ScCdSbS [R3m]
functional: HSE06
remark: doubtful: it includes the strain energy of another functional's geometry
formation energy: -0.73 eV/atom

TaHf6 [I4/mmm]
functional: GGA-PBEsol
elastic constant C44: 70.27 GPa
Poisson's ratio (Hill average): 0.350
longitudinal speed of sound in a polycrystal: 3.450 km/s
transverse speed of sound in a polycrystal: 1.657 km/s
elastic Debye temperature: 200.9 K

MnLa3Mg [Pm-3m]
functional: rSCAN
volume: 30.0 Å³/atom

Al5SiS4 [I4/m]
functional: r²SCAN
remark: doubtful: this method may have relaxed the cell to another structure than the given one
density of states within about 0.2 eV of the Fermi level: 0.219 states/eV per atom

GaBiAg2S4 [I-42m]
functional: r²SCAN
density: 5.264 g/cm³
mean distance to the nearest neighbour: 2.409 Å
lattice constant a: 5.835 Å
lattice constant c: 11.54 Å
mean distance from the Bi site to its 4 nearest neighbours: 2.723 Å

Co3PdSiGe3 [Cm], -0.8% equibiaxial strain in (100)
functional: HSE06
computed band gap: 0.00 eV

wolframite-type scandium tantalate
functional: DD-r2SCANH
computed band gap: 6.39 eV

Ga4Co2Sc [R-3m], with the lattice vectors of ScIr2Ga4
functional: rVV10
computed band gap: 0.00 eV

Mo2NbTiS8 [P-6m2]
functional: HSE06+D3(BJ)
formation energy: -1.17 eV/atom

Al3AuNb2 [R-3m]
functional: GGA-PBEsol
elastic constant C44: 109.4 GPa
Poisson's ratio (Hill average): 0.226
longitudinal speed of sound in a polycrystal: 6.215 km/s
transverse speed of sound in a polycrystal: 3.699 km/s
elastic Debye temperature: 485.6 K

ZnPd2Y [Pmma]
functional: GGA-PBEsol
density of states within about 0.2 eV of the Fermi level: 0.503 states/eV per atom

Ga2TeS [P3m1], P3m1 chemical order, 33% hetero-pairs
functional: LDA
remark: doubtful: it includes the strain energy of another functional's geometry
formation energy: -0.44 eV/atom

TiZrHfSe6 [P312], +1% equibiaxial strain in (0001)
functional: HSE06+D3
volume: 25.0 Å³/atom

AgNa2F3 [P-3m1]
functional: GGA-PBEsol
volume: 13.0 Å³/atom

PbTh [P4/mmm]
functional: r²SCAN
volume: 30.1 Å³/atom
observed: PbTh (I41/amd): volume 29.15 Å³/atom (diffraction)

C6H12N4O8Ge [P-1]
functional: HSE06+D3(BJ)
remark: doubtful: the cell isn't fully relaxed; without LO-TO splitting
highest zone-center phonon: 3382 cm-1